DFT results

| compound | symmetry | system | method | remark | result | lab value |
|---|---|---|---|---|---|---|
| PbGeS2 | No. 14 | - | r2SCAN | - | density ρ 5.75 g/cm^3; energy relative to competing phases 48 meV atom⁻¹; cohesive energy 3.62 eV/atom | - |
| Ca3Al2O6 | R3c | - | DD-r2SCANH | - | calculated bandgap energy 7.38 eV | - |
| cinnabar HgTe | - | - | r2SCAN+rVV10 | - | bulk modulus K 27 GPa | HgTe (F-43m): bulk modulus = 42.3 GPa |
| AgCuAl2Te4 | I-4 | (110) surface | r2SCAN | - | surface energy per unit area 0.48 J m⁻² | - |
| BaSn(BO3)2 | No. 148 | - | r2SCAN | - | cell volume per atom 12.9 Å^3/atom | - |
| ordered InSb0.5P0.5 | No. 115 | - | the study of doping limits (r2SCAN, against HSE06's band edges) | - | p-type dopability limit above the valence band edge -0.66 eV; n-type doping limit below the conduction band minimum -0.99 eV | - |
| K3SbS4 | No. 217 | spin-unpolarized | HSEsol | - | cell volume per atom 28.4 Å^3/atom | K3SbS4 (Cmc21): volume = 29.12 Å³/atom (diffraction) |
| Al2Te4O11 | No. 14 | Sb substituting for Al | r2SCAN, against HSE06's band edges | - | depth of the deepest CTL from the closest band edge 1.55 eV | - |
| BaCu2GeTe4 | No. 40 | - | r2SCAN+rVV10 | - | shear modulus 17 GPa; Young modulus 42 GPa | - |
| Mn23SnF48 | P1 | - | r2SCAN+U | - | density ρ 4.05 g/cm^3; energy relative to competing phases 10 meV atom⁻¹ | - |
| Hf2SnC MAX phase | No. 194 | neutral C vacancy defect | r2SCAN | - | total magnetic moment difference (cell with one vacancy minus perfect cell) 0.00 Bohr magnetons | - |
| TaP2 (10-1) surface | No. 12 | - | r2SCAN | - | work function 5.31 eV | - |
| Pr5CoSb2 | No. 62 | - | r2SCAN+rVV10 | - | E_form -0.78 eV/atom | - |
| cubic antiperovskite Sr3PbO | - | - | r2SCAN+rVV10 | - | cell volume per atom 27.2 Å^3/atom | volume = 27.32 Å³/atom (diffraction) |
| Nb4NiSn2 | No. 140 | - | r2SCAN | - | E_form -0.14 eV/atom | - |
| KSr2TaO5 | Immm | - | HSE06 | - | calculated Eg (direct) 4.98 eV | - |
| Bi3GaO6 | Cmc21 | - | HSE06 with spin-orbit coupling where it matters, at 300 K | - | n-type DOS effective mass md* at the HSE06 level 1.22 m_0 | - |
| Rb2InGe4As7 (20-1) surface | No. 8 | - | r2SCAN | perhaps lowered by a distortion | surface energy per unit area 0.33 J m⁻² | - |
| In3SbTe2 | No. 71 | - | r2SCAN+rVV10 | - | net spin moment 0.00 Bohr magnetons per atom | - |
| Ag16In15AsSe16S16 (20-3) surface | No. 5 | - | r2SCAN | - | surface energy per unit area 0.36 J m⁻² | - |
| YMgAl | No. 189 | - | r2SCAN | - | net spin moment 0.00 Bohr magnetons per atom | - |
| Hf2Mo2C3 | No. 166 | - | r2SCAN | - | shear modulus 137 GPa; Young modulus 350 GPa | - |
| Sc2S (0001) surface | No. 166 | - | r2SCAN+rVV10 | - | work function 4.11 eV | - |
| ordered Ta1.75Nb0.25W | No. 71 | - | r2SCAN+rVV10 | - | E_form -0.06 eV/atom | - |